First-principles data

At the PET-OMAD-S (machine-learned potential) level, In4Sn2SeS in I-4 shows a volume of 31 Å3/atom.
At the GGA-PBEsol level, GeSnO3 in R-3 (remark: without LO-TO splitting) shows a maximum zone-center phonon frequency (no LO-TO splitting) of 600 cm⁻¹.
At the r²SCAN level, AsCa$_2$MgSb in Cmc2$_1$, orthorhombic shows a direction-averaged hole mass m$_h$ (harmonic mean) of 0.297 m_0.
At the HSE12 level, C$_3$GeSi in Cm, monoclinic shows a calculated energy gap of 1.8 eV.
At the r²SCAN level, digallium pentatelluride in I4/m, tetragonal (+2.25% strain along [100], no Poisson relaxation) (remark: without LO-TO splitting) shows a maximum zone-center phonon frequency (no LO-TO splitting) of 232 cm⁻¹.
At the PET-OMat-S+D3(BJ) (machine-learned potential) level, β-cristobalite silica in I$\bar{4}$2d, tetragonal shows a volume of 15 Å3/atom. Measurements on SiO2 (P3221) find a volume of 12.55 Å³/atom (diffraction).
At the HSE12+SOC level, PtSi$_2$ in Fm$\bar{3}$m, cubic (remark: without LO-TO splitting) shows a maximum zone-center phonon frequency (no LO-TO splitting) of 321 cm⁻¹.
At the r²SCAN level, InLiMoOs in F$\bar{4}$3m, cubic shows a density of states within about 0.2 eV of the Fermi energy of 0.097 states/eV per atom.
At the LDA level, HfI$_6$Ru in P$\bar{3}$1m, trigonal (biaxial ε$_∥$ = +0.75%, (0001) plane) shows a calculated E$_g$ (direct) of 1.063 eV.
According to PET-OMat-S (machine-learned potential), ZrTiN2 in P-3m1 has a volume of 11 Å3/atom.
At the r²SCAN level, BGa$_3$In$_2$P$_6$ in Pmm2, orthorhombic (in the unit cell of In$_2$Ga$_3$BAs$_6$) shows a nearest-neighbor distance averaged over all atoms of 2.434 Å and a mean bond length between the P site and its 4 nearest neighbours of 2.464 Å.
According to optB86b-vdW, Pt$_2$Ta in Cmcm, orthorhombic (applied [001]–[100] shear of +1.5%) has a density of states within about 0.2 eV of the Fermi energy of 0.407 states/eV per atom.
At the HSE06 level, CdHgSe$_8$Zn$_6$ in P3m1, trigonal shows a calculated E$_g$ (direct) of 1.250 eV.
At the GGA-PBEsol level, Cs$_2$S$_4$Sn$_2$Sr in C2/m, monoclinic shows a direction-averaged hole mass m$_h$ (harmonic mean) of 0.593 m_0, a Voigt–Reuss–Hill shear modulus of 10.19 GPa, a VRH-averaged elastic modulus E of 26.78 GPa, a highest zone-center phonon frequency of the computed cell of 291.1 cm⁻¹, a Voigt-Reuss-Hill Poisson ratio ν$_{VRH}$ of 0.314 and a speed of sound (longitudinal, polycrystalline) of 2.968 km s⁻¹.
According to r2SCAN+D3(BJ)-ATM+SOC, BiF$_2$S$_2$Sb in Pmn2$_1$, orthorhombic has a volume of 19 Å3/atom.
At the HSE06 level, Cs2Cd2SPo2 in C2/m (+3% uniaxial strain along [001]) shows an a of 15.05 Å, a cell parameter along the b axis of 4.761 Å, a cell parameter along the c axis of 9.482 Å, a calculated density of 5.467 g/cc, a nearest-neighbor distance averaged over all atoms of 2.909 Å and a smallest first-neighbour distance of cesium of 3.456 Å.